InSn in Pm-3m by DFT (PBEsol) -> lattice parameter along the a axis 3.728 Å, D_calc 7.484 g/cm3, average nearest-neighbor distance 3.229 Å
LaCu4Ni in Cmmm, -2% (001) biaxial strain by CHGNet 0.3.0 (machine-learned potential) -> volume 15 Å^3/atom
Li8SnO6 in R-3, +1% (10-10) biaxial strain by DFT (PBEsol) (remark: doubtful) -> m_h* (harmonic average over directions) 1.905 m₀
VSi5C6 in P-4m2, uniaxially strained by +0.75% along [001] by r2SCAN meta-GGA -> calculated E_gap 0.0 eV
Rb2LuAgI6 in Fm-3m by DFT (PBEsol) (remark: without LO-TO splitting) -> highest Γ-point phonon frequency 142 cm-1
ordered AlP0.8As0.2 in R3m, in the Ga5P4As lattice by DFT (PBE) -> calculated E_g^dir 2.288 eV
GeHf3O8 in C2/m by r2SCAN meta-GGA -> calculated E_gap 3.0 eV
CoSe in P63/mmc, -3.6% uniaxial strain along [0001], other dimensions held by DFT (PBEsol) -> DOS near E_F (about ±0.2 eV) 0.854 states/eV per atom, strain energy 15.67 meV atom⁻¹, longitudinal stress in uniaxial tension (+) or compression (−) -10.68 GPa
LaScNiO4 in I4mm, under 4 GPa by DFT (PBEsol) -> calculated E_gap 0.0 eV
Sn2Pb3Ge5 in I-4m2 by PET-OMat-S (machine-learned potential) -> lowest Γ-point phonon frequency excluding acoustic modes (imaginary reported as negative) 31.84 cm-1
Ge2Sb2S5 in Cm, -1% biaxial strain in the (001) plane by DFT (PBEsol) -> volume 22 Å^3/atom
ordered Ga0.5Al0.5As0.5P0.5 in Cm, uniaxially strained by +1.5% along [100] by PET-OMat-S (machine-learned potential) -> strain energy 1.735 meV atom⁻¹, longitudinal stress in uniaxial tension (+) or compression (−) 1.677 GPa
MgTi2O4 in Fd-3m, -1.6% (001) biaxial strain by PET-OMat-S (machine-learned potential) -> volume 11 Å^3/atom
ZnTe, +0.5% (110) biaxial strain by HSE06@PBE -> calculated E_g^dir 2.156 eV; vs lab value: unstrained ZnTe (F-43m): band gap 2.3 eV (bulk)
hexagonal perovskite CsMgCl3, -0.5% (0001) biaxial strain by PET-OMat-S+D3(BJ) (machine-learned potential) -> strain energy 0.169 meV atom⁻¹, mean biaxial stress (tension positive) -0.199 GPa
α′-CoFe, uniaxially strained by +2% along [111] by r2SCAN meta-GGA -> net magnetic moment μ 2.4 μ_B/atom; vs lab value: unstrained CoFe (Pm-3m): saturation moment per atom 2.5 μB (0 K)
HfRu2NiSi4 in Pm by r2SCAN meta-GGA -> D_calc 7.987 g/cm3, average nearest-neighbor distance 2.357 Å, lattice parameter along the a axis 6.036 Å, length of lattice vector b 3.073 Å, lattice parameter c 6.186 Å, angle β between the conventional lattice vectors a and c 91.77 °
ordered SnS0.5Se1.5 in P3m1 by HSEsol -> calculated E_gap 1.1 eV
HfNb in P21/m by DFT (PBEsol) (remark: without LO-TO splitting) -> highest Γ-point phonon frequency 188 cm-1
FeSi-type RuSi in P213 by DFT-LDA -> volume 13 Å^3/atom
La2Co2Pt4P3 in I41/amd by DFT (PBE) -> net magnetic moment μ 0.0 μ_B/atom
ordered Ge0.5Si0.5O2 in Cmmm by GW (G0W0@PBE) -> calculated E_gap 4.9 eV
rock-salt TiN in Fm-3m by LAK -> DOS near E_F (about ±0.2 eV) 0.425 states/eV per atom, avg. Fermi velocity v_F 7.100 10⁵ m/s
Cd2ZnSe3 in I-4m2 by PBE0@PBE -> calculated E_g^dir 2.157 eV; vs lab value: Cd2ZnSe3 (alloy, P63mc): band gap 1.99 eV (295 K, photoluminescence)
TaMoS4 in Pm, -1.2% (001) biaxial strain by DFT-LDA -> DOS near E_F (about ±0.2 eV) 0.466 states/eV per atom
CuNiF4 in Cmmm by DFT (PBE) (remark: doubtful) -> DOS near E_F (about ±0.2 eV) 0.598 states/eV per atom, degree of spin polarisation around E_F 93.25 %, max. atomic spin moment m_s 1.557 Bohr magnetons
CrMoN2 in P-3m1, -1.2% (0001) biaxial strain by DFT-LDA (remark: doubtful) -> volume 9 Å^3/atom
WC in P63mc by optB88-vdW -> volume 13 Å^3/atom; vs lab value: WC (P-6m2): volume 10.32 Å³/atom (diffraction)
HfNbCN in R3m, -1.5% uniaxial strain along [0001] by PET-MAD-S 1.6 (machine-learned potential) -> volume 11 Å^3/atom
ZrSi3O8 in R3m, at 1 GPa by HSE06@PBE -> calculated E_gap 6.1 eV
NaLi2Bi3S6 in C2/m, +3% (010) biaxial strain by DFT (PBE) -> strain energy 9.590 meV atom⁻¹, mean biaxial stress (tension positive) 2.146 GPa
Ho3Fe6Ni2Ga in P63/mmc by DFT (PBE) -> lattice parameter along the a axis 5.015 Å, lattice parameter c 16.70 Å